Computed values

LuSi2TaO8 (I-4m2, #119) by PBE → volume 11 Å³/atom
niobium phosphide (NbP) (I41md, #109) by PBEsol → volume 16 Å³/atom
HfZrN (Cmmm, #65) by PET-MAD-S 1.6 (machine-learned potential) → volume 16 Å³/atom
AlBAs2 (R3m, #160) by PBE → volume 19 Å³/atom
SnGeSi4O12 (C2) by rigid-ion Morse (force field) → volume 14 Å³/atom
Be2ZnCdO4 (Pm, #6) by MACE-MPA-0 (machine-learned potential) → volume 10 Å³/atom
ilmenite-type LiNbO3 (R-3) by PBE → volume 11 Å³/atom [lab value: volume 11.26 Å³/atom (diffraction)]
hcp scandium by PET-MAD-S 1.6 (machine-learned potential) → volume 25 Å³/atom [lab value: volume 25.00 Å³/atom (diffraction)]
RbKHgO2 (Cmcm, #63) by MACE-MPA-0 (machine-learned potential) → volume 24 Å³/atom
antifluorite potassium sulfide by CHGNet 0.3.0 (machine-learned potential) → volume 35 Å³/atom [lab value: volume 33.65 Å³/atom (diffraction)]
selenium (Se) (C2, #5) by PBEsol+D3(BJ) (remark: doubtful: it relaxed to a cell whose proportions differ from the given one's by over 8%) → volume 22 Å³/atom [lab value: Se (P21/c): volume 30.28 Å³/atom (diffraction)]
NaAgCO3 (P63/mmc, #194) by PBEsol+D3 → volume 12 Å³/atom
FeNiAs4 (R-3m, #166) by PBEsol → volume 16 Å³/atom
IrSbTe (Pca21, #29) by PBEsol → volume 22 Å³/atom
MoPBr (P63mc, #186) by PBE+D3(BJ) → volume 18 Å³/atom
TaNbO5 (P21/m, #11) by MACE-MPA-0 (machine-learned potential) → volume 14 Å³/atom